When orthorhombic Sc2AlN3 (Immm) is calculated with PBE0, the calculated bandgap energy is 2.31 eV.

When Co (Fm-3m) is measured, the volume is 11.13 Å³/atom (diffraction). When face-centered cubic cobalt (treated as non-magnetic) is calculated with DFT (r2SCAN), the cell volume per atom is 9.9 Å³/atom.

We ran DFT (PBEsol) on α-titanium ((0001) biaxial strain, ε = +1%) and found that its lowest Γ-point phonon frequency excluding acoustic modes (imaginary reported as negative) is 125.8 cm⁻¹.

We ran DFT (PBEsol) on C14 Mn2Ta ((0001) biaxial strain, ε = -1.6%) and found that its lowest Γ-point phonon frequency excluding acoustic modes (imaginary reported as negative) is 85.78 cm⁻¹.

In the lab, GaSb (F-43m) shows a shear modulus of 34.2 GPa (isotropic average of measured elastic constants), a Young's modulus of 76 GPa (cubic, 298 K), a C11 of 88.42 GPa (zincblende, 298 K), a C12 of 40.4 GPa (cubic, 298 K), a C44 of 43.3 GPa (zincblende, single crystal) and a Poisson's ratio of 0.248 (isotropic average of measured elastic constants). When gallium antimonide (GaSb) is calculated with DFT (PBEsol), the arithmetic mean of the Voigt and Reuss shear moduli is 30.50 GPa, the modulus of elasticity (Hill average) is 76.24 GPa, the C11 is 79.96 GPa, the C12 is 36.23 GPa, the C44 is 38.12 GPa and the νH is 0.250.

When rhombohedral In4P3As (R-3m) is calculated with DFT (PBEsol), the cell volume per atom is 20.9 Å³/atom.

When monoclinic Ga2In2SiO8 (C2/m) is calculated with MACE-MPA-0 (machine-learned potential), the cell volume per atom is 12.5 Å³/atom.

We ran DFT (PBE) on rhombohedral CoMn3Si4 (R3) (-2% [0001] uniaxial strain) and found that its N(E) within ~0.2 eV of EF is 0.617 states/eV per atom, its spin polarisation in the vicinity of the Fermi level is -21.27 %, its largest local magnetic moment (spin contribution) is 0.664 μB, its ΔE vs. the undeformed cell is 4.972 meV atom⁻¹ and its uniaxial stress (+ tensile, − compressive) is -6.988 GPa.

We ran DFT (LDA) on monoclinic SnSi5 (C2/m) and found that its lattice constant a is 20.42 angstrom, its cell parameter along the b axis is 3.933 angstrom, its lattice constant c is 6.499 angstrom, its crystal density is 3.297 g/cm^3, its mean nearest-neighbor separation is 2.369 angstrom and its angle between the a and c axes of the conventional cell is 90.21 °.

We ran DFT (LDA) on monoclinic Zr4Si5P3 (Pm) and found that its formation energy is -0.82 eV per atom.

Experiment gives MnNa6Te4 (P63mc) a = 10.14, c = 7.748 Å (diffraction). When hexagonal MnNa6Te4 (P6_3mc) (spin-polarized, FM) is calculated with DFT (PBEsol), the lattice constant a is 9.986 angstrom, the lattice constant c is 7.582 angstrom, the crystal density is 3.567 g/cm^3 and the mean nearest-neighbor separation is 2.910 angstrom.

When BiNbO4 (phase not stated) at ambient pressure is measured, the density is 7.297 g/cm³ (from XRD lattice parameters). We ran DFT (PBE) on BiNbO4 (I-4m2) (at 20 GPa) and found that its lattice constant a is 3.904 angstrom, its lattice constant c is 11.32 angstrom, its crystal density is 7.040 g/cm^3, its mean nearest-neighbor separation is 1.989 angstrom, its shortest O nearest-neighbour distance is 1.949 angstrom and its distance from oxygen to the furthest atom in its first coordination sphere is 2.142 angstrom.

When trigonal SnHg2F6 (P-31m) is calculated with DFT (r2SCAN), the lowest Γ-point phonon frequency excluding acoustic modes (imaginary reported as negative) is -112.0 cm⁻¹.

When tetragonal Bi2LaLi (P4/nmm) (-1.5% [110] uniaxial strain) is calculated with DFT (PBE) (remark: doubtful), the N(E) within ~0.2 eV of EF is 0.296 states/eV per atom.

When CuAu-ordered GaAlAs2 is calculated with DFT (PBEsol), the formation energy is -0.37 eV per atom.

When L11 CuPt ((0001) biaxial strain, ε = -0.5%) is calculated with DFT (r2SCAN), the average electron speed at the Fermi level is 8.234 10⁵ m/s, the ΔE vs. the undeformed cell is 1.011 meV atom⁻¹ and the mean biaxial stress (tension positive) is -2.038 GPa.

We ran RPBE on LaFeO2S (P4/mmm) (remark: doubtful: it includes the strain energy of another functional's geometry) and found that its formation energy is -1.57 eV per atom.

We ran DFT (LDA) on a sheet of W2S3Se (remark: doubtful) and found that its IP is 5.58 eV.

When trigonal Bi2Mg2Sr (P-3m1) is calculated with DFT (PBEsol), the conduction-band effective mass is 0.03 mₑ.

When monoclinic Ti3HfO8 (Pm) (biaxially strained by +2% in the (001) plane, cell otherwise fixed) is calculated with SCAN, the conduction-band effective mass is 1.21 mₑ.

When NbWS4 (P-6m2) is calculated with PET-MAD-S 1.6 (machine-learned potential) (remark: doubtful: it includes the strain energy of another functional's geometry), the formation energy is -1.07 eV per atom.

When C15 Zn2Hf is calculated with DFT (PBEsol), the N(E) within ~0.2 eV of EF is 1.116 states/eV per atom and the melting temperature Tm is 1341 K.

We ran r2SCAN+D3(BJ) on orthorhombic SnMgO2 (Imma) (-1.2% [010] uniaxial strain) and found that its lattice constant a is 5.455 angstrom, its cell parameter along the b axis is 5.457 angstrom, its lattice constant c is 8.722 angstrom, its crystal density is 4.477 g/cm^3, its mean nearest-neighbor separation is 2.033 angstrom and its shortest Mg nearest-neighbour distance is 1.981 angstrom.

When a sheet of Sn2SSe is calculated with SCAN (remark: doubtful), the electron affinity χ is 3.17 eV.

As measured, CaSe (Fm-3m) has a static permittivity of 7.8. We ran PBE+D3 on rock-salt calcium selenide (Fm-3m) and found that its static dielectric constant is 12.0.

We ran HSE06@PBE on tetragonal Hf2PbBaO6 (P4/mmm) and found that its calculated bandgap energy is 4.89 eV.

When LaYAl2O6 (I-42m) (-1.5% biaxial strain in the (001) plane) is calculated with DFT (r2SCAN), the calculated bandgap energy is 4.01 eV.

We ran DFT (PBEsol) on B3 zinc oxide ((110) biaxial strain, ε = -1.5%) and found that its lowest Γ-point phonon frequency excluding acoustic modes (imaginary reported as negative) is 390.1 cm⁻¹.

When Li2TaVSe6 (R3) is calculated with DFT (r2SCAN), the calculated Eg^dir is 0.504 eV.

We ran MACE-MPA-0 (machine-learned potential) on HfNbGe2O8 (I-4m2) and found that its C44 is 70.48 GPa, its νH is 0.326, its vL (polycrystal) is 6.868 km/s, its isotropic aggregate VS is 3.493 km/s and its Debye temperature (elastic) is 513.3 K.

We ran DFT (PBEsol) on TiMo3N2 (Imm2) (+2.25% shear strain between [010] and [100]) and found that its mean nearest-neighbor separation is 2.065 angstrom, its shortest Mo nearest-neighbour distance is 2.069 angstrom and its distance from molybdenum to the furthest atom in its first coordination sphere is 2.117 angstrom.

When tetragonal Pd3Pt3Fe2 (P4mm) is calculated with PW91, the calculated bandgap energy is 0.00 eV.